DFT (r2SCAN) gives Ga substituting for Ge in Cu2GeSSe2 (Cm) (1 in 5) a density of states within about 0.4 eV of the Fermi level of 0.252 states/eV per atom.

hybrid DFT (HSE06) gives diyttrium tritelluride (Y2Te3) (Fddd) a computed band gap of 1.3 eV.

MACE-MPA-0+D3(BJ) (machine-learned potential) predicts that a two-dimensional crystal of Ca2CdI6 (P-31m) (1 layer) has a formation energy of -1.5 eV per atom.

rVV10 gives a two-dimensional crystal of HgB2C8N8 (P-3m1) (1 layer) a computed band gap of 4.5 eV.

r2SCAN+D3(BJ)-ATM gives the La3CuO6 (110) surface (P2/m) (9.5 Å film) an electron affinity of 4.3 eV.

DFT (r2SCAN) gives the Fe2Zr3Si4 (010) surface (C2/m) (7.8 Å film) a density of states within about 0.2 eV of the Fermi level of 0.491 states/eV per atom, a spin polarisation near the Fermi level of -9.07 % and a largest spin moment on one atom of 2.678 μB.

PET-OMAD-S+D3(BJ) (machine-learned potential) predicts that lonsdaleite (C) (P63/mmc) has a volume of 6 Å³ per atom. As measured, it has a volume of 5.56 Å³/atom (diffraction).

MS-PBEl predicts that a neutral C vacancy defect (next to 4 Al and 2 Hf) in HfAlC2 (P4/mmm) (32-atom cell, from the pure elements) (remark: doubtful: it includes the strain energy of another functional's geometry) has a formation energy of -3.2 eV.

HSEsol gives Sr4Pd4Au4As4Bi3Sb (I4mm) a computed band gap of 0.0 eV.

DFT (r2SCAN) predicts that Ca replacing Sr in Sr2Au4Ge3Sb (C222) (1 in 6) has a density of states within about 0.4 eV of the Fermi level of 0.355 states/eV per atom.

r2SCAN-L predicts that W replacing Sc in ScTe2 (C2/m) (1 in 10) has a density of states within about 0.4 eV of the Fermi level of 0.322 states/eV per atom.

PET-OMat-S (machine-learned potential) gives TaRhCoZn (I-4m2) a formation energy of -0.4 eV per atom.

DFT (r2SCAN) gives Li replacing Ag (site 3 of 3) in AuAg5In2 (Pbam) (1 in 20) a substitution energy of -0.7 eV.

DFT (r2SCAN) predicts that Cs substituting for Ba in BaSn2Ge2 (I4/mmm) (1 in 5) has a density of states within about 0.4 eV of the Fermi level of 0.354 states/eV per atom.

HSEsol gives rhombohedral CaC6 a computed band gap of 0.0 eV. As measured, it has a band gap of 0 eV (a metal, no gap).

hybrid DFT (HSE06) predicts that the (100) surface of barium molybdate(VI) (BaMoO4) (P2_1/m) (13.8 Å film) has a computed smallest direct gap of 5.771 eV. As measured, bulk BaMoO4 (scheelite, I41/a) has an optical gap of 4.47 eV (powder, ball-milled 30 min at 850 rpm, crystallite size 27 nm, UV-Vis absorption).

GLLB-SC predicts that a sheet of HfZrS2Se2 (Pm) (2 layers) has a hole mass (harmonic mean over directions) of 0.263 m_e.

r2SCAN+D3(BJ) predicts that CuSO4 (P21/m) (remark: not the ground state) has a mean spacing of the layers of 4.686 Å.

WC predicts that the (001) surface of CdZrF6 (Fm-3m) (16.9 Å film) (remark: doubtful: it includes the strain energy of another functional's geometry) has a surface energy of 0.3 J/m².

WC gives a neutral Pd antisite on the P site (4-fold site) in Ca2Pd7GaP3 (I-4m2) (26-atom cell, from the pure elements) (remark: doubtful: it includes the strain energy of another functional's geometry) a formation energy of 2.9 eV.

WC gives Y replacing Ba in Ba2LaRuO6 (R-3) (1 in 6) (remark: not the ground state) a net spin moment of the cell of 8 μB and a largest spin moment on one atom of 1.755 μB.

PET-MAD-S 1.6 (machine-learned potential) predicts that HfTi4W (Cmmm) has a transverse speed of sound in a polycrystal of 2.246 km/s and an elastic Debye temperature of 286.1 K.

DFT-PBEsol gives SrMg4Ga2 (Cmmm) a lowest optical phonon at the zone centre (negative if imaginary) of 85.32 cm⁻¹.

hybrid DFT (HSE06) gives AgZnPS4 (I-4) a computed widest gap near the Fermi level of 3.635 eV and a computed gap between filled and empty levels of 3.635 eV. As measured, AgZnPS4 (Pna21) has a band gap of 2.76 eV (powder, optical gap).

DFT (r2SCAN) predicts that Au2Ag (Fddd) has a density of states within about 0.4 eV of the Fermi level of 0.281 states/eV per atom.

hybrid DFT (HSE06) predicts that Pt3Al (P4/mbm) has a density of states within about 0.4 eV of the Fermi level of 0.418 states/eV per atom.

HSE06+D3 gives ordered InSe0.125S0.875 (R3m) a volume of 27 Å³ per atom.

hybrid DFT (HSE06) gives the (100) surface of LaPtGa3 (I4mm) (6.5 Å film) a density of states within about 0.2 eV of the Fermi level of 0.500 states/eV per atom.

r2SCAN+D3(BJ) predicts that Sn replacing In in In2GaAl3Sb6 (P2) (1 in 4) has a computed widest gap near the Fermi level of 0.450 eV and a computed gap between filled and empty levels of 0.000 eV.

EAM (force field) gives the Pd2AuCu2 (001) surface (C2/m) (12.9 Å film) a surface energy of 1.8 J/m².

DFT-PBEsol gives the Hf4Rh3Zn (100) surface (I4/mmm) (9.2 Å film) a density of states within about 0.2 eV of the Fermi level of 0.672 states/eV per atom.

DFT (r2SCAN) gives ordered In1.5Al0.5NP (Pm) a lattice constant a of 6.193 Å, a lattice constant b of 3.716 Å, a lattice constant c of 7.264 Å, a density of 4.618 g/cm³, a mean distance to the nearest neighbour of 2.151 Å and a mean distance from P to its 4 nearest neighbours of 2.503 Å.